Calculated properties

1. trigonal Ga5InN4As2 (#156): PET-MAD-S 1.6 (machine-learned potential) (remark: without LO-TO splitting) highest phonon wavenumber at q = 0 (without LO–TO splitting) 663 cm-1
2. B3 MgO: rigid-ion Morse (force field) (remark: without LO-TO splitting) highest phonon wavenumber at q = 0 (without LO–TO splitting) 476 cm-1 [experiment: MgO (rocksalt, Fm-3m): highest zone-centre phonon 396.5 cm⁻¹ (single crystal, 295 K, infrared reflectance)]
3. α-cristobalite SiO2, at 6 GPa: r²SCAN+rVV10 (remark: without LO-TO splitting) highest phonon wavenumber at q = 0 (without LO–TO splitting) 1155 cm-1 [experiment: SiO2 (P41212) at ambient pressure: highest zone-centre phonon 1196 cm⁻¹ (powder, infrared spectroscopy)]
4. 3C-SiC, -1% uniaxial strain along [001]: vdW-DF-cx (remark: without LO-TO splitting) highest phonon wavenumber at q = 0 (without LO–TO splitting) 807 cm-1 [experiment: unstrained SiC (3C (zinc blende), F-43m): highest zone-centre phonon 797.5 cm⁻¹ (292 K, FTIR reflectance)]